Computed values

Formula, Symmetry, System, Functional, Result, expt.
cubic CaSiO3 perovskite, -, -, GGA-PBEsol, average volume per atom 9.1 Å^3/atom, CaSiO3 (P-1): volume = 12.56 Å³/atom (diffraction)
HfTiWAl2Ga, Cm, 1 + 1 superlattice, PET-OMat-S (machine-learned potential), formation energy from the elements -0.29 eV atom⁻¹, -